Formula & Space group & Case & Theory & Remark & Result & experiment \\
\hline
La2In3Sn3 & P4mm & - & r²SCAN & - & bulk modulus 51 GPa & - \\
TaSbO$_4$ & Pnna, no. 52 & - & r²SCANh & - & computed direct gap E$_g$^dir 4.14 eV; computed energy gap including spin-orbit interaction 4.05 eV; calculated density 7.47 g cm⁻³; decomposition energy (negative if stable) -31 meV atom⁻¹ & TaSbO4 (phase not stated): band gap 3.7 eV (powder); TaSbO4 (stibiotantalite, Pna21): density 7.5 g/cm³; TaSbO4 (Pna21): band gap 3.7 eV (powder, diffuse reflectance) \\
CdAlSbTe & R3m, no. 160 & - & TASK & - & computed E$_g$,dir^TASK − E$_g$,fund^TASK 0.00 eV & - \\
Pr$_2$MgNi$_2$ & P4/mbm, no. 127 & - & r²SCAN & 4f levels left out & computed electronic band gap 0.00 eV & - \\
WZ InP & - & - & Boltzmann equation in the hybrid HSE06 & - & coherence fraction κ$_C$/κ$_L$ at 300 K (HSE06, BTE) 0.05 %; max/min LTC anisotropy at 300 K (DFT-HSE06 + BTE) 1.01; phonon thermal conductivity κ$_{ph}$ in the direction where it is lowest, from the Boltzmann equation with HSE06 at 300 K 70.41 W/(m·K); average phonon linewidth-to-frequency ratio at 300 K from the Boltzmann transport equation with HSE06 0.24 %; average lattice thermal conductivity at 300 K (HSE06) 70.6 W/(m·K) & InP (F-43m): thermal conductivity 0.68 W/(cm K) (300 K, n-type) \\
KCuTe(10-10) & P6$_3$/mmc, no. 194 & - & r²SCAN & - & specific surface energy 0.39 J m⁻² & - \\
tetragonal BiOI & P4/nmm, no. 129 & temperature: 300, mass of: Bi, mass: 138.9 & Boltzmann equation in r²SCAN+rVV10, with Bi's mass set to 138.9 & - & relative coherence contribution to the lattice thermal conductivity at 300 K (BTE, r2SCAN, one element's mass changed) 4.00 %; r2SCAN BTE 4ph share of heat-carrying phonon scattering at T = 300 K with mass substitution on one element 17.6 %; mean free path Λ$_{50}$ at which the normalized cumulative κ$_{lat}$ reaches 0.5 (r²SCAN BTE, one element's mass modified, T = 300 K) 21.9 nm; lattice thermal conductivity along the a axis at 300 K from the Boltzmann transport equation in r2SCAN with the atomic mass of one element changed 4.68 W/(m·K); b-axis lattice thermal conductivity at 300 K (BTE, r2SCAN) with the atomic mass of one element changed 4.68 W/(m·K); c-axis lattice thermal conductivity at 300 K from the Boltzmann transport equation in r2SCAN with the atomic mass of one element altered 0.56 W/(m·K) & - \\
IrSb & P63/mmc & (11-20) surface & GGA-PBEsol & - & WF 4.92 eV & - \\
Ag$_2$HgSiSeS$_3$ & Cm, no. 8 & - & r²SCANh & - & E$_f$ -0.42 eV/atom & - \\
Y$_2$WO$_6$ & P2/c, no. 13 & - & HSE & - & E$_f$ -3.13 eV/atom & formation enthalpy -2929 kJ/mol, or -3.373 eV/atom \\
Zn$_3$Al$_2$Te$_6$ & C2, no. 5 & temperature: 900, bands: hse06, carriers: electrons, doping: 19 & AMSET without the carriers' screening of phonons (r²SCAN's bands fitted to HSE06's, with spin-orbit coupling) & - & Fröhlich scattering fraction for electrons in the impurity-free crystal at 900 K 84 %; intrinsic electron–polar-phonon scattering rate at 900 K 118.3 per ps; n-type Seebeck coefficient S (10¹⁹ cm⁻³, 900 K, AMSET) -456 μV K⁻¹ & - \\
Mg$_3$BN$_3$ & P6$_3$cm, no. 185 & temperature: 900, bands: hse06, carriers: holes, doping: 19 & r²SCAN's bands fitted to HSE06's (with spin-orbit coupling) & - & band gap used in the calculation (HSE06 with spin-orbit coupling) 2.55 eV & - \\
Zr$_3$BeO & Cmcm, no. 63 & - & r²SCAN & - & magnetic moment 0.00 Bohr magnetons per atom & - \\
C14 TiZn$_2$ & - & - & r²SCAN & - & bulk modulus 118 GPa & - \\
Mg$_3$ZnS$_4$ & Pmn2$_1$, no. 31 & - & HSE & - & computed direct gap E$_g$^dir 4.25 eV & - \\
Nb$_3$Fe$_{20}$B$_6$ & Fm-3m, no. 225 & - & r²SCAN & - & elastic shear modulus 92 GPa; Young's modulus (Y) 241 GPa & - \\
Nb$_2$Te(0 0 1) & P4/nmm, no. 129 & - & r²SCAN & - & specific surface energy 0.08 J m⁻² & - \\
KYBeF$_6$ & P2$_1$/m, no. 11 & - & r²SCAN & - & E$_f$ -3.89 eV/atom & - \\
tetragonal rutile SnO$_2$ & - & - & r²SCAN & - & bulk modulus 208 GPa & bulk modulus 218 GPa (cassiterite, isothermal) \\
Zn$_2$SeS & P-4m2, no. 115 & temperature: 300 & Boltzmann equation in PBEsol & - & PBEsol-BTE ⟨κ$_{lat}$⟩ at 300 K 18.93 W/(m·K); smallest principal value of the PBEsol BTE lattice thermal conductivity tensor at 300 K 17.77 W/(m·K); κ$_L$,max/κ$_L$,min at 300 K from the PBEsol phonon BTE 1.10; average phonon linewidth-to-frequency ratio at 300 K from the Boltzmann transport equation with PBEsol 1.38 %; κ$_C$/(κ$_P$ + κ$_C$) at T = 300 K (PBEsol phonon BTE) 0.37 % & - \\
Ca$_2$MgWO$_6$ & P2$_1$/c, no. 14 & - & r²SCAN & - & r2SCAN phonon thermal conductivity in the a direction at 300 K from Boltzmann transport theory 5.05 W/(m·K); b-axis κ$_l$ at T = 300 K obtained by solving the BTE with the r²SCAN functional 4.62 W/(m·K); κ$_L$,c(300 K) from DFT (r2SCAN) + phonon BTE 5.24 W/(m·K); cutoff MFP giving half of the total lattice thermal conductivity at 300 K by the BTE with the r2SCAN meta-GGA 35.0 nm; direction-averaged phonon thermal conductivity of the isotopically pure crystal at 300 K from the Boltzmann transport equation with r2SCAN 5.07 W/(m·K); four-phonon (4ph) share of scattering among the phonons responsible for heat transport at 300 K from the Peierls–Boltzmann equation in r2SCAN 7.5 % & - \\
LiGaO$_2$(0 1 0) & Pna2$_1$, no. 33 & - & r²SCAN+rVV10 & - & IP 6.61 eV & - \\
Ir$_2$ZrSi & Cmcm, no. 63 & - & r²SCAN with the coupling to phonons & - & γ (r2SCAN) 7.66 mJ/(mol K²) & - \\
RbY3S4 & R-3m & spin-orbit: if heavy & r²SCAN & - & electrical resistivity of a square nanowire 8 nm wide at 300 K (r2SCAN, with any SOC correction) 73.3 micro-ohm cm & - \\
BaPbSi$_2$O$_6$ & P2$_1$, no. 4 & - & an optimally tuned hybrid with spin-orbit coupling & - & computed electronic band gap 5.73 eV & - \\
CaZn$_2$As$_2$ & P-3m1, no. 164 & carriers: electrons & HSE & - & HSE06 conduction-band effective mass in the light-mass direction 0.14 m_e; HSE06 conduction-band effective mass in the heavy-mass direction 2.37 m_e; assured electron density-of-states effective mass (HSE06) 0.36 m_e; HSE06 Fermi surface complexity factor for electrons 2.7; assured Fermi surface complexity factor for electrons from HSE06 2.5; HSE06 minimum direct CB1–CB2 splitting near the CBM 0.53 eV & - \\
FeB & Cmcm & (010) surface & r²SCAN & - & specific surface energy 2.42 J m⁻² & - \\
SbSeI & Pnma, no. 62 & - & rev-vdW-DF2 & with a line 93% as strong at 197 cm⁻¹ & Raman shift of the most intense peak 53.3 cm-1 & - \\
Fe$_5$Cu$_4$ & I4/mmm, no. 139 & - & r²SCAN & - & elastic shear modulus 45 GPa; Young's modulus (Y) 124 GPa & - \\
LaZrRh & P4/nmm, no. 129 & - & r²SCAN+D4 & - & calculated density 7.52 g cm⁻³; decomposition energy (negative if stable) -17 meV atom⁻¹; density of states at the Fermi level 0.96 per eV per atom & - \\
Sc$_2$SnTe$_4$ & Pnma, no. 62 & - & r²SCAN & - & magnetic moment 0.00 Bohr magnetons per atom & - \\
CaNiSi$_2$O$_6$ clinopyroxene & - & - & HSE06, on the structure from r²SCAN+U, of the electrons alone, at long wavelengths & - & birefringence Δn 0.037; n 1.740 & refractive index 1.7742 (clinopyroxene, at 589 nm, greatest principal value) \\